Calculated properties

gallium monophosphide (GaP) (#186), at the lattice parameters of GaAs / PET-MAD-S 1.6+D3(BJ) (machine-learned potential) / C44: 39.00 GPa / Poisson's ratio (Voigt–Reuss–Hill average): 0.146 / aggregate compressional wave velocity V_P: 5.441 km s⁻¹ / S-wave velocity of the polycrystalline material: 3.502 km s⁻¹ / Debye temperature (elastic): 405.8 K [experiment: unstrained GaP (F-43m): Poisson's ratio 0.31 (single crystal), longitudinal speed of sound 6.32 km/s (298 K), transverse speed of sound 3.75 km/s; unstrained GaP (zincblende, F-43m): Debye temperature 468 K]
GeSSe (#156) / SevenNet-l3i5+D3(BJ) (machine-learned potential) / C44: 11.19 GPa
HfNbN₂ (#187) / PET-OMat-S (machine-learned potential) / C44: 122.0 GPa / Poisson's ratio (Voigt–Reuss–Hill average): 0.279 / aggregate compressional wave velocity V_P: 6.647 km s⁻¹ / S-wave velocity of the polycrystalline material: 3.683 km s⁻¹ / Debye temperature (elastic): 545.0 K
In₂Ga₅As₇ (#160) / PET-OMAD-S (machine-learned potential) / C44: 27.54 GPa
Sr₂CrCoO₆ (#123) / PET-OMat-S (machine-learned potential) / C44: 97.65 GPa / Poisson's ratio (Voigt–Reuss–Hill average): 0.282 / aggregate compressional wave velocity V_P: 6.239 km s⁻¹ / S-wave velocity of the polycrystalline material: 3.436 km s⁻¹ / Debye temperature (elastic): 504.1 K
wurtzite indium monoantimonide / WC / C44: 16.22 GPa / Poisson's ratio (Voigt–Reuss–Hill average): 0.303 / H_V (empirical estimate): 2.977 GPa / aggregate compressional wave velocity V_P: 3.524 km s⁻¹ / S-wave velocity of the polycrystalline material: 1.874 km s⁻¹ / Debye temperature (elastic): 190.6 K [experiment: InSb (F-43m): Knoop hardness 2.2 GPa, longitudinal speed of sound 3.59 km/s (293 K), transverse speed of sound 1.91 km/s (293 K), Debye temperature 202 K; InSb (sphalerite, F-43m): Poisson's ratio 0.27]
GeSi₄C₅ (#82) / PET-OMat-S (machine-learned potential) / C44: 219.4 GPa / Poisson's ratio (Voigt–Reuss–Hill average): 0.160 / H_V (empirical estimate): 26.20 GPa / aggregate compressional wave velocity V_P: 10.66 km s⁻¹ / S-wave velocity of the polycrystalline material: 6.785 km s⁻¹ / Debye temperature (elastic): 1005 K
Y₂ScAlN₄ (#166) / PET-OMAD-S (machine-learned potential) / C44: 112.9 GPa / Poisson's ratio (Voigt–Reuss–Hill average): 0.256 / aggregate compressional wave velocity V_P: 7.851 km s⁻¹ / S-wave velocity of the polycrystalline material: 4.494 km s⁻¹ / Debye temperature (elastic): 649.9 K
Co₂ZrV₂ (#139) / PET-OMat-S (machine-learned potential) / C44: 44.44 GPa / Poisson's ratio (Voigt–Reuss–Hill average): 0.395 / aggregate compressional wave velocity V_P: 5.369 km s⁻¹ / S-wave velocity of the polycrystalline material: 2.236 km s⁻¹ / Debye temperature (elastic): 306.9 K
YCoAgB2 (I-4m2) / PET-OMat-S (machine-learned potential) / C44: 85.40 GPa / Poisson's ratio (Voigt–Reuss–Hill average): 0.287 / aggregate compressional wave velocity V_P: 5.901 km s⁻¹ / S-wave velocity of the polycrystalline material: 3.226 km s⁻¹ / Debye temperature (elastic): 458.0 K
In3ScAl2N6 (P31m) / PET-MAD-S 1.6 (machine-learned potential) / C44: 65.38 GPa / Poisson's ratio (Voigt–Reuss–Hill average): 0.309 / aggregate compressional wave velocity V_P: 6.911 km s⁻¹ / S-wave velocity of the polycrystalline material: 3.636 km s⁻¹ / Debye temperature (elastic): 508.2 K
BaSnPCl (#160) / PET-OMat-S (machine-learned potential) / C44: 3.47 GPa
NaH₆SeO₆F (#146) / SevenNet-0 (machine-learned potential) / C44: 16.21 GPa
Re₃Sb₂S₃ (#189) / PET-OMAD-S (machine-learned potential) / C44: 72.87 GPa
PtCuAl3 (P-3m1) / SevenNet-l3i5 (machine-learned potential) / C44: 26.17 GPa / Poisson's ratio (Voigt–Reuss–Hill average): 0.380 / aggregate compressional wave velocity V_P: 4.845 km s⁻¹ / S-wave velocity of the polycrystalline material: 2.129 km s⁻¹ / Debye temperature (elastic): 285.5 K
CoFePdNi₅ (#123) / MACE-MPA-0 (machine-learned potential) / C44: 131.2 GPa / Poisson's ratio (Voigt–Reuss–Hill average): 0.291 / aggregate compressional wave velocity V_P: 6.100 km s⁻¹ / S-wave velocity of the polycrystalline material: 3.309 km s⁻¹ / Debye temperature (elastic): 484.1 K
fluorite-type niobium dihydride / WC / C44: 92.93 GPa / Poisson's ratio (Voigt–Reuss–Hill average): 0.308 / aggregate compressional wave velocity V_P: 6.735 km s⁻¹ / S-wave velocity of the polycrystalline material: 3.546 km s⁻¹ / Debye temperature (elastic): 596.6 K
NaAgNb₂O₆ (#146) / MACE-MPA-0 (machine-learned potential) / C44: 25.89 GPa
B2 MgAu / DFT-PBEsol / C44: 58.62 GPa / direction-averaged Drude plasma frequency: 8.854 eV / ρ × λ (directional average): 8.677 10⁻¹⁶ Ω m² / Poisson's ratio (Voigt–Reuss–Hill average): 0.344
CsCl-type AgLi (Pm-3m) / PBEsol+D3(BJ) / C44: 43.00 GPa
wurtzite aluminum monophosphide / GFN1-xTB (tight binding) / C44: 30.81 GPa
rocksalt zinc monoselenide / revPBE / C44: 35.34 GPa
L12 TaCo₃ (#221) / DFT-PBE / C44: 174.9 GPa / Poisson's ratio (Voigt–Reuss–Hill average): 0.270 / aggregate compressional wave velocity V_P: 5.921 km s⁻¹ / S-wave velocity of the polycrystalline material: 3.324 km s⁻¹ / Debye temperature (elastic): 481.4 K
RuCu₃ (#166) / PET-OMat-S (machine-learned potential) / C44: 58.89 GPa / Poisson's ratio (Voigt–Reuss–Hill average): 0.321 / aggregate compressional wave velocity V_P: 5.189 km s⁻¹ / S-wave velocity of the polycrystalline material: 2.665 km s⁻¹ / Debye temperature (elastic): 382.9 K
NbPtSi (#216) / DFT-PBEsol / C44: 39.83 GPa / Poisson's ratio (Voigt–Reuss–Hill average): 0.422 / aggregate compressional wave velocity V_P: 4.859 km s⁻¹ / S-wave velocity of the polycrystalline material: 1.781 km s⁻¹ / Debye temperature (elastic): 231.9 K
NiCu₃Al (#160) / EAM (force field) / C44: 21.39 GPa / Poisson's ratio (Voigt–Reuss–Hill average): 0.347 / aggregate compressional wave velocity V_P: 4.123 km s⁻¹ / S-wave velocity of the polycrystalline material: 1.996 km s⁻¹ / Debye temperature (elastic): 287.2 K
AuCu3-type ScPd₃ / optB88-vdW / C44: 84.87 GPa / Poisson's ratio (Voigt–Reuss–Hill average): 0.320 / aggregate compressional wave velocity V_P: 5.021 km s⁻¹ / S-wave velocity of the polycrystalline material: 2.582 km s⁻¹ / Debye temperature (elastic): 341.2 K
BaGaBO₃F₂ (#190) / SevenNet-0 (machine-learned potential) / C44: 27.64 GPa
HfZn₂Ga (#123) / PET-OMat-S (machine-learned potential) / C44: 65.37 GPa / Poisson's ratio (Voigt–Reuss–Hill average): 0.271 / aggregate compressional wave velocity V_P: 4.295 km s⁻¹ / S-wave velocity of the polycrystalline material: 2.408 km s⁻¹ / Debye temperature (elastic): 313.6 K
Ga5AlN6 (R3) / PET-OMat-S (machine-learned potential) / C44: 100.8 GPa / Poisson's ratio (Voigt–Reuss–Hill average): 0.226 / H_V (empirical estimate): 17.34 GPa / aggregate compressional wave velocity V_P: 7.682 km s⁻¹ / S-wave velocity of the polycrystalline material: 4.569 km s⁻¹ / Debye temperature (elastic): 666.1 K
Fe₆PtPd (#123) / PET-OMat-S (machine-learned potential) / C44: 69.33 GPa / Poisson's ratio (Voigt–Reuss–Hill average): 0.370 / aggregate compressional wave velocity V_P: 4.109 km s⁻¹ / S-wave velocity of the polycrystalline material: 1.864 km s⁻¹ / Debye temperature (elastic): 266.2 K
InAlO₃ (#161) / SevenNet-0 (machine-learned potential) / C44: 71.95 GPa